Computed values

| Crystal | Symmetry | Case | Functional | Result | measured |
|---|---|---|---|---|---|
| (11-20) Sc3OsCu2 surface | #164 | - | DFT-r2SCAN | vacuum work function 3.65 eV | - |
| (3-2-12) Mn4Co3 surface | #148 | - | DFT-r2SCAN | γ_surf 2.34 J m⁻² | - |
| AgCuZnGeTe4 | #82 | - | r2SCAN+rVV10 | αV/3 at 300 K (r2SCAN, full QHA) 9.3 ppm/K; r²SCAN fraction of the positive part of CTE(300 K) compensated by modes with γi < 0 18 %; minimum eigenvalue of the thermal expansion tensor at T = 300 K calculated with r2SCAN 4.3 ppm/K; largest principal value of the r²SCAN thermal expansion tensor at 300 K 11.1 ppm/K | - |
| monoclinic ZnWO4 | - | - | DFT-r2SCAN | ΔHf -2.14 eV atom⁻¹ | formation enthalpy -1235 kJ/mol, or -2.134 eV/atom (298 K) |
| C16 Zr2Ni | - | - | DFT-r2SCAN | shear modulus G 18 GPa; E 52 GPa | Zr2Ni (I4/mcm): Young's modulus 76.82 GPa (polycrystal, film, nanoindentation) |
| W5Mn4Ru | P4/mmm | - | DFT-r2SCAN | ΔHf 0.26 eV atom⁻¹ | - |
| chalcopyrite MgSiP2 | #122 | - | r2SCANh | ΔHf -0.54 eV atom⁻¹ | - |
| Pt2SnSb3 | Pm | - | DFT-r2SCAN | shear modulus G 51 GPa; E 133 GPa | - |
| hexagonal FeGe | - | double counting: fixed, bands: r2scan, kelvin: 600 | r2SCAN+DMFT at 600 K with a fixed double counting, paramagnetic | DMFT gap in the paramagnetic phase 0.0 eV; DMFT local moment m_loc on long timescales 1.12 μB; instantaneous local moment from dynamical mean-field theory 1.986 μB | FeGe (hexagonal kagome (CoSn type), P6/mmm): band gap 0 eV (metallic, no gap) |
| CdBeGe2N4 | #82 | - | DFT-r2SCAN | ΔHf -0.30 eV atom⁻¹ | - |
| Mg3Fe20B6 | #225 | - | DFT-r2SCAN | average volume per atom 10.8 Å³/atom | - |
| LaBi5O9 | #8 | - | r2SCAN+rVV10 | ΔHf -1.69 eV atom⁻¹ | - |
| Ta4Nb2C5 | #12 | - | DFT-r2SCAN | net magnetic moment μ 0.00 μB/atom | - |
| MnNi4Ga3 | #166 | - | DFT-r2SCAN | average volume per atom 12.0 Å³/atom | - |
| Cs2ZrSe3 | #63 | - | DFT-HSE06 | computed minimum direct band gap 2.14 eV | - |
| K2Sn2S5 | C2/c | - | r2SCAN+rVV10 | crystallographic density Dx 3.37 g/cm³; E_hull (compound itself excluded from the hull) -25 meV atom⁻¹; cohesive energy (E_coh) 3.60 eV atom⁻¹ | density 3.35 g/cm³ (monoclinic, calculated from the measured cell, X-ray) |